DFT results

compound & space group & system & observed & functional & calculated smallest direct gap [eV] \\
\hline
CsK2OCl & P4/mbm & keeping the RbK2OCl lattice & - & LDA & 0.332 \\
ordered In0.25Ga0.5Al0.25Sb & R3m & - & - & HSE06 & 0.546 \\
rock-salt SrO & Fm-3m & - & smallest direct gap = 5.79 eV (NaCl structure, 2 K, at X) & r²SCAN & 3.847 \\
InAl2P3 & I-4m2 & at 2 GPa & - & DD-RSH-CAM & 2.574 \\
Mg4HfGeO8 & F-43m & - & - & HSE06 & 5.184 \\
Ba2In2O5 & P4/mmm & - & Ba2In2O5 (Ima2): optical gap = 2.94 eV (at an unstated temperature, by diffuse reflectance spectroscopy, on a polycrystal) & GGA-PBEsol & 0.878 \\
Ba2PdO4 & Cmmm & - & - & SCAN & 0.790 \\
YAgSe2 & C2/m & ε_biax = -0.5% in the (010) plane & - & HSE06 & 2.627 \\
HgMoO4 & C2/c & - & - & HSE06 & 3.840 \\
ScAsO4 & P21/c & - & - & mTASK & 3.552 \\
ordered HgIn0.5Al0.5I2 & P1 & ε_biax = +2.25% in the (001) plane & - & optB88-vdW & 1.924 \\
SrMgSe4 & I222 & - & - & GGA-PBEsol & 1.627 \\
1T-HfSe2 & - & - & smallest direct gap = 2.02 eV (1T, reflectivity) & HSEsol & 2.160 \\
ordered Mg0.25Zn0.75Se0.75Te0.25 & Amm2 & +3% (001) biaxial strain, out-of-plane dimension fixed & - & HSE06 & 1.997 \\
CsNaLiTaS4 & I-4 & - & - & AM05 & 2.587 \\
HgGa4P4Te & R3m & keeping the HgGa4P4Se lattice & - & HSE06 & 0.498 \\
ordered GaAs0.2Sb0.8 & Cm & - & GaAs0.2Sb0.8 (alloy, F-43m): band gap = 0.68 eV (polycrystal, 300 K, optical) & M08-HX & 3.143 \\
AgCuHgSnTe4 & I-4 & at 4 GPa & - & HSE12s & 0.476 \\
MgCd2PClI2 & Pm & - & - & DD-r2SCANH & 3.160 \\
Pb4CdS3Se2 & I4mm & - & - & r2SCAN+SOC & 0.431 \\
BeZnS2 & R3m & - & - & DD-RSH-CAM & 5.078 \\
Ga2Se2Te & I41md & ε_biax = -1.5% in the (110) plane & - & GGA-PBEsol & 1.611 \\
Ba2AsCl & R-3m & keeping the Ba2PCl lattice & - & GGA-PBEsol & 0.861 \\
Ca2Hf3O8 & C2/m & shear strain of +2.25% between the [100] and [010] directions & - & LDA & 4.201 \\